Computed values

PBE gives Ti7O9 (P-6) a rigidity modulus of 151 GPa and an elastic modulus of 373 GPa. HSE06 gives cubic ZrK2F6 (Fm-3m, No. 225) a theoretical band-gap energy of 9.11 eV. PBE predicts that cubic NiSe2 has a formation energy from the elements of -0.23 eV atom⁻¹. As measured, it has a formation enthalpy of -109 kJ/mol, or -0.376 eV per atom (give or take 0.044, at 298 K). r2SCAN+rVV10 predicts that monoclinic Mg(ClO4)2·2H2O (C2/m, No. 12) has a formation energy from the elements of -0.78 eV atom⁻¹. In experiments on it, the formation enthalpy is -291.3 kcal/mol for Mg(ClO4)2(H2O)2 (298 K). r2SCAN predicts that trigonal Hf2N2S (P-3m1, No. 164) has a ρ of 9.73 g cm⁻³ and an E_coh per atom of 7.03 eV atom⁻¹. r2SCANh gives powellite (MoCaO4) a net spin moment of 0.00 μB per atom. r2SCAN predicts that ScAgSn (P63mc) has a net spin moment of 0.00 μB per atom. PBEsol+DMFT at 600 K with a fixed double counting, paramagnetic gives filled skutterudite Fe4KSb12 (double counting: fixed, kelvin: 600) a charge gap of the paramagnetic DMFT solution of 0.0 eV, a DMFT mass renormalization of 1.8, a DMFT-calculated electronic heat capacity coefficient per f.u. of 160.2 mJ/(mol K²), a DMFT local moment m_loc on long timescales of 0.9 μ_B and an instantaneous local moment (DFT+DMFT) of 1.83 μ_B. r2SCAN predicts that trigonal CaGeIrO6 (P312, No. 149) has a theoretical smallest valence-to-conduction band separation at the same k-point of 0.69 eV. PBE predicts that tetragonal Mg4CeN4 (I4/m, No. 87) has a formation energy from the elements of -0.79 eV atom⁻¹. r2SCAN+rVV10 gives Rb4Tl4CaO5 (C2/m) a formation energy from the elements of -1.28 eV atom⁻¹. G0W0 from r2SCAN predicts that MgS2O7 (P212121) (start: r²SCAN) has a smallest vertical quasi-particle gap at the G₀W₀ level with an r²SCAN reference of 9.81 eV and an energy difference between the lowest direct and fundamental quasiparticle gaps (G₀W₀, r²SCAN starting point) of 0.00 eV.